First-principles data

In experiments on AuK3O (Pm-3m), the volume is 28.78 Å³/atom (diffraction). Within r2SCAN+rVV10, cubic antiperovskite AuK3O is found to have an atomic volume of 27.8 Å3/atom. TcCoCl6 in P4/n was studied in r2SCAN+U, where its atomic volume equals 29.6 Å3/atom.